According to GGA-PBEsol, P$_{2}$SrV (Cmce, #64) has a volume of 21.6 Å³/atom.

According to PW91, AgAl$_{2}$Ni (R3m, #160) ((0001) biaxial strain, ε = +1.5%) has a density of states within about 0.2 eV of the Fermi level of 0.516 states/eV per atom, a mean Fermi velocity of 5.263 10⁵ m/s and a mean in-plane stress, positive in tension of 2.728 GPa.

At the PBE+D3(BJ) level, Br4 Ga1 Li1 (No. 65) (with the lattice vectors of LiAlBr4) (remark: doubtful) shows a mean electronic relative permittivity of 4.728 and a long-wavelength refractive index (mean over directions) of 2.175.

According to LDA, CoNiSi$_{2}$ (P4mm, #99) has a volume of 10.9 Å³/atom.

When unstrained MgGeO3 (Pbca) is measured, the optical gap is 5.68 eV (polycrystal, 295 K, diffuse reflectance). According to HSE06@PBE, MgGeO3 (R32) (+0.8% biaxial strain in the (11-20) plane) has a theoretical smallest direct gap of 4.798 eV.

According to PBE+U, Eu$_{2}$Mg$_{3}$Sb$_{4}$ (Cmce, #64) has a volume of 27.6 Å³/atom.

According to LAK, CaMg2PBi (P3m1) has a theoretical smallest direct gap of 1.131 eV.

According to PBE+U, Ca2FeTl2O6 (Cmce) has a volume of 14.5 Å³/atom.

According to r²SCAN, CGe$_{4}$Si$_{3}$ (P3m1, #156) has a lattice constant a of 3.748 Å, a lattice constant c of 12.42 Å, a density of 4.252 g/cm³ and a mean distance to the nearest neighbour of 2.242 Å.

At the GGA-PBE level, Co$_{2}$Ga$_{5}$La$_{3}$Sn$_{4}$ (Immm, #71) shows an energy of formation of -0.46 eV/atom.

According to GGA-PBE, Ge$_{2}$N$_{4}$Si (P2$_{1}$/m, #11) has a volume of 12.0 Å³/atom.

At the PBE+D3(BJ) level, Se$_{4}$SnV (P-3m1, #164) ((0001) biaxial strain, ε = -2.4%) shows a strain normal to the (0001) plane of 2.707 %.

According to LDA, BrF$_{3}$ (Cmc2$_{1}$, #36) (remark: doubtful: it relaxed to a cell whose proportions differ from the given one's by over 8%) has a theoretical smallest direct gap of 1.732 eV.

According to PET-OMAD-S (machine-learned potential), BaCuO$_{4}$Sn (I4mm, #107) (at a pressure of 2.5 GPa) has a volume of 13.2 Å³/atom.

At the GGA-PBEsol level, Fe$_{3}$Mn$_{3}$Si$_{2}$ (P-6m2, #187) shows a volume of 10.8 Å³/atom.

According to vdW-DF-cx, MnNbP$_{2}$ (P-3m1, #164) has a net moment of 0.46 μB/atom.

According to vdW-DF, In$_{2}$LiPt (Fm-3m, #225) has an energy of formation of -0.43 eV/atom.

Experimentally, Mo (Im-3m) has a shear modulus of 126 GPa (bcc), a Young's modulus of 320 GPa (bcc), a C11 of 465 GPa (body-centered cubic, quoted earlier experiment) and a C12 of 173 GPa (bcc). At the GGA-PBE level, Mo (Im-3m, #229) shows a density of states within about 0.2 eV of the Fermi level of 0.634 states/eV per atom, a mean Fermi velocity of 7.815 10⁵ m/s, a shear modulus (Hill average) of 120.3 GPa, a Young's modulus (Hill average) of 312.9 GPa, an elastic constant C11 of 465.4 GPa and an elastic constant C12 of 159.4 GPa.

In experiments on BiO4Sb (C2/c) at ambient pressure, the volume is 12.86 Å³/atom (293 K, diffraction). At the LDA level, BiO$_{4}$Sb (P-4m2, #115) (at a pressure of 5 GPa) shows a volume of 12.3 Å³/atom.

According to PBE+D3(BJ), GaIn$_{3}$Se$_{4}$ (Cm, #8) (+2.4% strain applied along the [010] axis) (remark: without LO-TO splitting) has a top optical phonon of 250 cm-1.

According to GGA-PBE, Al$_{8}$Co$_{2}$FeNi (P4/mmm, #123) (at a pressure of 4 GPa) has a density of states within about 0.4 eV of the Fermi level of 0.585 states/eV per atom.

According to CHGNet 0.3.0 (machine-learned potential), Mg$_{5}$O$_{6}$Zn (C2/m, #12) (-2.4% strain applied along the [100] axis) has an energy relative to the unstrained cell of 3.145 meV/atom and a uniaxial stress, positive in tension of -4.677 GPa.

At the GGA-PBEsol level, Bi$_{2}$La (Cmce, #64) (fixed YBi$_{2}$ cell) shows a mean distance to the nearest neighbour of 3.120 Å and a mean distance from the La site to its 9 nearest neighbours of 3.313 Å.

At the LDA level, SnSi5 (P3m1) shows an energy of formation of 0.10 eV/atom.

At the SevenNet-l3i5 (machine-learned potential) level, CdF$_{3}$H$_{3}$Ti (Pmmm, #47) (remark: doubtful: it relaxed to a cell whose proportions differ from the given one's by over 8%; without LO-TO splitting) shows a top optical phonon of 972 cm-1.

Measurements on AlN (F-43m) find a = 4.35 Å (zincblende). Measurements on AlN (wurtzite, P63mc) find a density of 3.26 g/cm³ (300 K). According to GGA-PBE, AlN (F-43m, #216) has a lattice constant a of 4.401 Å, a density of 3.194 g/cm³, a mean distance to the nearest neighbour of 1.906 Å, a shortest distance from Al to its first shell of neighbours of 1.906 Å and a longest distance from Al to its first shell of neighbours of 1.906 Å.

At the WC level, Co$_{3}$Ir (P-6m2, #187) shows a net moment of 1.21 μB/atom.

At the PW91 level, AsMg$_{3}$P (Pmm2, #25) (remark: doubtful) shows a hole mass (harmonic mean over directions) of 0.351 m_e.

At the mBJ level, F$_{4}$KMgNa (I4mm, #107) shows a mean electron mass of 0.65 m_e.

At the GGA-PBE level, K$_{2}$NbO$_{6}$Ta (Pm, #6) (-4.5% biaxial strain in (001), no Poisson relaxation) (remark: doubtful) shows a mean electron mass of 0.38 m_e.

At the GGA-PBEsol level, Al$_{8}$Mo$_{3}$ (C2/m, #12) (-2% strain applied along the [010] axis) shows a density of states within about 0.4 eV of the Fermi level of 0.219 states/eV per atom, an energy relative to the unstrained cell of 3.749 meV/atom and a uniaxial stress, positive in tension of -4.044 GPa.

According to GGA-PBE, CoH$_{6}$V$_{2}$Y (Amm2, #38) has a density of states within about 0.2 eV of the Fermi level of 0.360 states/eV per atom, a spin polarisation near the Fermi level of -14.28 % and a largest spin moment on one atom of 1.054 μB.